With HSE06, we obtain for Sr<sub>2</sub>RuRhO<sub>6</sub> in R-3, #148 a largest on-site spin moment of 2.015 Bohr magnetons.
With HSE06, we obtain for Mg<sub>2</sub>ScMoO<sub>6</sub> in C2/m, #12 a largest on-site spin moment of 0.854 Bohr magnetons.
Calculations on Ho<sub>2</sub>CN<sub>2</sub>O<sub>2</sub> in P-3m1, #164 (at a pressure of 20 GPa) with CAM-B3LYP yield a largest on-site spin moment of 3.917 Bohr magnetons.
Calculations on CuMn2Se4 in Fd-3m (spins parallel) with r2SCAN yield a largest on-site spin moment of 3.807 Bohr magnetons.
With r2SCAN, we obtain for Tb<sub>2</sub>O<sub>2</sub>Te in I4/mmm, #139 a largest on-site spin moment of 5.809 Bohr magnetons.
Calculations on Hf<sub>3</sub>NbCu<sub>4</sub> in P4/mmm, #123 with r2SCAN (remark: doubtful) yield a largest on-site spin moment of 0.444 Bohr magnetons.
With PBE+U, we obtain for KNi<sub>4</sub>O<sub>5</sub>F in Cmmm, #65 a largest on-site spin moment of 1.710 Bohr magnetons.
Calculations on a two-dimensional crystal of CoCrS<sub>2</sub>Br<sub>2</sub> (uniaxial Δa/a<sub>0</sub> = +2%, with a the shortest lattice vector) with r2SCAN yield a largest on-site spin moment of 3.002 Bohr magnetons.
Calculations on BaCr<sub>2</sub>O<sub>5</sub> in Pmmn, #59 (+3% uniaxial deformation along [001]) with LDA yield a largest on-site spin moment of 1.717 Bohr magnetons.
Calculations on YVO<sub>3</sub> in Pm-3m, #221 with PBEsol+U+SOC (remark: doubtful) yield a largest on-site spin moment of 0.371 Bohr magnetons. Experimentally, YVO3 (distorted perovskite, below 71 K, Pnma) has an ordered moment of 1.6 μB (for V, neutron scattering).
With HSE06, we obtain for Na<sub>2</sub>IrF<sub>6</sub> in P-31m, #162 (at a pressure of 15 GPa) a largest on-site spin moment of 0.779 Bohr magnetons.
Calculations on a two-dimensional crystal of NiO with HSE06 yield a largest on-site spin moment of 0.000 Bohr magnetons.